First-principles data

K3Ni2O4 (Cmcm, No. 63), temperature: 300 / r2SCAN+U (remark: without scattering by spins) / lattice thermal conductivity in its best direction at 300 K by the Boltzmann equation in r2SCAN+U: 4.48 W/(m K) / mean lattice thermal conductivity with one isotope of each element at 300 K by the Boltzmann equation in r2SCAN+U: 2.81 W/(m K) / lattice thermal conductivity along a at 300 K by the Boltzmann equation in r2SCAN+U: 1.77 W/(m K) / lattice thermal conductivity along b at 300 K by the Boltzmann equation in r2SCAN+U: 4.48 W/(m K) / lattice thermal conductivity along c at 300 K by the Boltzmann equation in r2SCAN+U: 1.87 W/(m K)
half-Heusler NiSbSc (F-43m, No. 216), temperature: 300, bands: hse06, carriers: holes, doping: 19 / AMSET without the carriers' screening of phonons (r2SCAN's bands fitted to HSE06's, without spin-orbit coupling) / mobility of holes at 300 K by AMSET: 415 cm²/(V s) / mobility of holes at 300 K by AMSET along the second-best axis: 415 cm²/(V s) / share of polar phonons in the pure crystal's scattering of holes at 300 K: 92 % / rate at which polar phonons scatter holes in the pure crystal at 300 K: 12.1 per ps / mobility with 10¹⁹ holes per cm³ at 300 K by AMSET: 205 cm²/(V s) / conductivity with 10¹⁹ holes per cm³ at 300 K by AMSET: 328 S/cm [measured: hole mobility = 24 cm²/(V s) (polycrystal, 295 K, Hall mobility, Hall effect)]
AsBiCs2InRb (Ima2, No. 46), temperature: 300 / r2SCAN+rVV10 / lattice thermal conductivity along c at 300 K by the Boltzmann equation in r2SCAN: 0.32 W/(m K)
CdF2H4Sr2 (I4/mmm, No. 139) / DFT-r2SCAN / formation energy: -1.5 eV/atom
Al6Ni5O14 (P2/m, No. 10) / DFT-r2SCAN / density: 4.87 g/cm³ / energy above competing phases: 31 meV/atom / cohesive energy: 5.81 eV/atom
Co4Ni4Pt (I4/mmm, No. 139) / DFT-r2SCAN / magnetic moment: 1.2 μB/atom
Al2Mg3N4 (P-3m1, No. 164) / DFT-HSE06 / magnetic moment: 0.0 μB/atom
stranskiite (As2CuO8Zn2) / Boltzmann equation in r2SCAN+U (remark: without scattering by spins) / ratio of the best direction's lattice thermal conductivity to the worst's at 300 K by the Boltzmann equation in r2SCAN+U: 2.05 / lattice thermal conductivity in r2SCAN+U at 300 K in the worst direction: 3.70 W/(m K) / mean lattice thermal conductivity at 300 K by the Boltzmann equation in r2SCAN+U: 5.80 W/(m K)